* Zr4C2SbS (No. 187), (11-20) surface plane, 5.1 Å slab: HSE06 WF 3.5 eV
* HfVO4 (No. 12), (100) surface plane, 18.1 Å slab: TASK largest atomic spin magnetic moment 1.119 Bohr magnetons
* stannite-type Cu2CdSnTe4: r2SCAN lattice parameter a 6.255 angstrom, cell length c 12.37 angstrom; vs observed: a = 6.2 Å
* Pt3NiO8 (R-3m), sheet, 2 layers: r2SCAN+rVV10 electron affinity (EA) 6.6 eV
* Zr4CuC2N (No. 166), neutral Zr-site vacancy (3-fold site), 32-atom host supercell: r2SCAN+D3(BJ)-ATM N(E) within ~0.4 eV of E_F 0.452 states/eV per atom
* Ni2MnGa (No. 139), (100) surface plane, 5.6 Å slab: WC magnetic moment per atom 1.1 μB/atom
* AsP3 (Pm), sheet, 3 layers: r2SCAN+D3(BJ) (remark: doubtful) electron affinity (EA) 4.1 eV
* CdHg4Se2Te3 (No. 22), Bi replacing Te (next to 4 Hg), on 1 of 9 sublattice sites: r2SCAN+D4 (remark: doubtful: it includes the strain energy of another functional's geometry) ΔE_sub 1.4 eV
* RhTeCl (C2/m), sheet, 2 layers: TASK theoretical direct band gap 1.376 eV; vs observed: bulk RhTeCl (C2/m): band gap = 0.7 eV (295 K, transmission EELS excitation onset)
* Cd3Zn2S2Te3 (R3m), (11-20) surface, 4.3 Å film: PBEsol surface energy 0.2 J/m^2
* FeCoPtNi (I-4m2), (100) surface, 5.5 Å film: r2SCAN N(E) within ~0.2 eV of E_F 0.818 states/eV per atom, spin polarization near the Fermi level -62.38 %, largest atomic spin magnetic moment 3.317 Bohr magnetons
* TiSn3S6Se2 (No. 166), neutral S-site vacancy, 24-site supercell, all Δμ = 0 relative to the elemental phases: r2SCAN E_f 1.3 eV